Calculated properties

Crystal  Symmetry  System  Method  Remark  Result  observed
rhombohedral K4CrPtF12 (potassium chromium platinum fluoride)  R-3m, No. 166  +1% (0001) biaxial strain  PBE  -  net magnetic moment μ 0.11 μB per atom  -
alpha-quartz-type carbon dioxide  -  at 5 GPa  GW (G₀W₀@PBEsol)  -  theoretical minimum direct band gap 9.434 eV  -
orthorhombic HfWNb2O8 (hafnium tungsten niobium oxide)  Cmm2, No. 35  cell parameters taken from HfWTi2O8  PBEsol  -  average DOS within approximately ±0.4 eV of the Fermi level 0.400 states/eV per atom  -
tetragonal Rb3MnF6 (rubidium manganese fluoride)  I4/mmm, No. 139  -  PET-OMat-S (machine-learned potential)  -  cell volume per atom 20.1 Å3/atom  -
rhombohedral LaFeO3 (lanthanum ferrite)  R-3c, No. 167  at 4 GPa  WC  -  net magnetic moment μ 0.54 μB per atom  LaFeO3 (orthorhombic perovskite, Pnma) at ambient pressure: saturation moment per atom 0.0088 μB (single crystal, in a saturating field, weak ferromagnetic moment of canted antiferromagnet)
tetragonal NbRu  -  [110], [001] shear strain component = +3.6%  PET-OMat-S (machine-learned potential)  -  total energy per atom referenced to zero strain 3.126 meV per atom; shearing stress (τ) 1.757 GPa  -
trigonal Rb2Co2Si2O7  P-31m, No. 162  -  PBE+U  -  largest local spin magnetic moment μ_spin 2.740 Bohr magnetons  -
t-selenium  -  -  PBE  -  VRH shear modulus G 7.23 GPa; Hill-averaged Young's modulus 17.69 GPa; elastic stiffness c11 9.24 GPa; elastic stiffness c12 3.04 GPa; elastic stiffness c13 10.73 GPa  shear modulus 9 GPa, Young's modulus 24 GPa, C11 18.7 GPa (hexagonal, single crystal, 300 K), C12 7.1 GPa (hexagonal, single crystal, 300 K), C13 20.2 GPa (single crystal)
L10 TiGa  P4/mmm  -  WC  -  lowest optical-branch frequency at the BZ center (negative for an imaginary mode) 198.1 cm-1  -
NaCl-type indium arsenide  -  -  GFN1-xTB (tight binding)  -  energy difference ΔE with respect to the zincblende phase -376.7 meV per atom  -
BaSrZrSnO6  F-43m  +2% biaxial strain in the (001) plane  PBE  -  total energy per atom referenced to zero strain 10.80 meV per atom; average in-plane stress (tensile positive) 5.563 GPa  -
Si6C5Ge  Cm  -  PBEsol  doubtful  average DOS within approximately ±0.4 eV of the Fermi level 0.106 states/eV per atom  -
triclinic KMnW2O8 (potassium manganese tungsten oxide)  P-1, No. 2  -  PBE+U  -  cell volume per atom 18.0 Å3/atom  -
monoclinic MnSe2O6  P2_1/c, No. 14  uniaxially strained by -1.5% along [001]  LAK  doubtful  CBM effective mass 1.31 m₀  -
monoclinic HfZrCN  P2/m, No. 10  ordered P2/m structure with 67% unlike-atom pairs  PW91  -  cell volume per atom 12.5 Å3/atom  -
orthorhombic HfTi3C2N2  Pmm2, No. 25  -  RPBE  doubtful: it includes the strain energy of another functional's geometry  E_form -1.20 eV per atom  -
Ba2Ta2O7  Imma  +2.25% biaxial strain in the (010) plane, other dimensions held  r²SCAN  -  average nearest-neighbor distance ⟨d_NN⟩ 2.108 Å; shortest center-to-vertex distance in the Ta coordination polyhedron 1.950 Å; largest Ta–ligand distance in the first coordination shell 2.066 Å  -
orthorhombic WO3 (tungsten(VI) oxide)  Cmcm, No. 63  -  PBE  -  E_form -2.22 eV per atom  WO3 (monoclinic, P21/c): formation enthalpy -842.7 kJ/mol (298 K)
rhombohedral CdMg4S3Se2  R3m, No. 160  -  PET-MAD-S 1.6 (machine-learned potential)  -  lowest optical-branch frequency at the BZ center (negative for an imaginary mode) 35.37 cm-1  -
orthorhombic ordered Sn0.5Ge0.5O2  Cmmm, No. 65  (001) plane strained biaxially by +1%, remaining dimensions unchanged  PBEsol  -  average nearest-neighbor distance ⟨d_NN⟩ 1.943 Å; shortest center-to-vertex distance in the O coordination polyhedron 1.905 Å; largest O–ligand distance in the first coordination shell 2.104 Å  -
rhombohedral InGaZnO4 (IGZO)  R3m, No. 160  uniaxial strain ∥ [11-20]: -1.5%, transverse dimensions constant  PET-OMat-S (machine-learned potential)  -  total energy per atom referenced to zero strain 2.022 meV per atom; σ (uniaxial, tension positive) -3.579 GPa  -
tetragonal Sr2NbPbO6 (strontium niobium lead oxide)  P4/mmm, No. 123  -  r²SCAN  -  E_form -2.49 eV per atom  -
rhombohedral ordered Al1.5Ga0.5S3  R3, No. 146  -  MACE-MPA-0 (machine-learned potential)  -  E_form -0.87 eV per atom  -
orthorhombic HfMnSi2 (hafnium manganese silicide)  Pmn2_1, No. 31  -  LDA  -  net magnetic moment μ 0.23 μB per atom  -
rhombohedral CsLaS2 (cesium lanthanum sulfide)  R-3m, No. 166  +3% (0001) biaxial strain  PBEsol  -  lowest optical-branch frequency at the BZ center (negative for an imaginary mode) 53.62 cm-1  -
Zr2WTiSe8  -  sheet  LDA  doubtful  average DOS within approximately ±0.2 eV of the Fermi level 0.488 states/eV per atom  -
V2O5  I4/mmm  on the lattice of Ta2O5  LDA  -  theoretical band gap 0.00 eV  unstrained V2O5 (Pmmn): band gap 2.2 eV (indirect)
tetragonal Ge3C  P-4m2, No. 115  -  LAK  -  theoretical band gap 0.00 eV  -
tetragonal ZrNbN2 (zirconium niobium nitride)  I4_1/amd, No. 141  (001) plane strained biaxially by +3%, remaining dimensions unchanged  LDA  doubtful  total energy per atom referenced to zero strain 43.89 meV per atom  -
CoCuAl2  P4/mmm  at 2.5 GPa  PBEsol  -  average DOS within approximately ±0.2 eV of the Fermi level 0.474 states/eV per atom  -
rhombohedral AlInO3 (aluminum indium oxide)  R-3, No. 148  -  PBEsol  -  elastic stiffness c13 116.9 GPa; elastic stiffness c33 317.3 GPa; elastic stiffness c44 81.77 GPa; ν (Hill average) 0.301; longitudinal wave speed c_L in a polycrystal 7.323 km s⁻¹; polycrystalline shear wave velocity 3.908 km s⁻¹  -
hexagonal ordered GaSe0.5S0.5  P-6m2, No. 187  -  GW (G₀W₀@PBE)  -  theoretical minimum direct band gap 2.233 eV  -